First-principles data

[rev-vdW-DF2] Zn3SeTe2 (I-4m2, No. 119), under uniaxial strain of +1.2% in the [001] direction: average electron effective mass = 0.08 m_e
[PBE+U] Na2CoTi3O8 (R3, No. 146): atomic volume = 12.7 Å³ per atom
[PBEsol] Tl2Te5 (I4/m, No. 87), +1.6% (110) biaxial strain: c-axis length = 7.501 Å, ρ = 7.260 g/cm³, mean nearest-neighbour distance = 2.915 Å, min. Tl–1NN distance = 2.898 Å, longest Tl–neighbour distance in the first coordination sphere = 2.904 Å, lattice strain Δd/d0 of the (110) planes = -0.651 %
[GLLB-SC] h-BN: computed bandgap energy = 6.37 eV [measured: band gap 5.8 eV (hexagonal, 298 K)]
[LDA] CoNi3 (P6_3/mmc, No. 194): electronic DOS in a window of about ±0.2 eV centered on the Fermi energy = 1.546 states/eV per atom, spin polarisation near the Fermi level = -78.35 %, maximum local spin moment = 1.670 μ_B [measured: CoNi3 (alloy, Fm-3m): ordered moment 1.9 μB (for Co, neutron diffuse scattering)]
[r²SCAN+rVV10] Sr2ZrTiO6 (P4mm, No. 99): E_f = -3.55 eV per atom
[PBE+D4] Lu6ZnInC2 (P4/mmm, No. 123): electronic DOS in a window of about ±0.2 eV centered on the Fermi energy = 0.679 states/eV per atom
[SevenNet-l3i5 (machine-learned potential)] Cs2LiVO4 (Cmc21), +2% biaxial strain in the (001) plane, other dimensions held: strain energy Es = 2.845 meV atom⁻¹, ⟨σ∥⟩ (tension positive) = 1.079 GPa
[SevenNet-0 (machine-learned potential)] Ga2O3 (R-3, No. 148), under uniaxial strain of -2.4% in the [0001] direction: atomic volume = 10.4 Å³ per atom [measured: unstrained Ga2O3 (C2/m): volume 10.44 Å³/atom (273 K, diffraction)]
[r2SCAN] BiIn3Se2Te4, two-dimensional structure (remark: doubtful): conduction band minimum below the vacuum level = 4.98 eV
[WC] B2 RuSi, under uniaxial strain of -1.5% in the [001] direction (remark: doubtful): electronic DOS in a window of about ±0.2 eV centered on the Fermi energy = 0.127 states/eV per atom
[MACE-MPA-0 (machine-learned potential)] YTiO3 (Pm-3m, No. 221): atomic volume = 11.8 Å³ per atom [measured: YTiO3 (Pnma): volume 11.55 Å³/atom (293 K, diffraction)]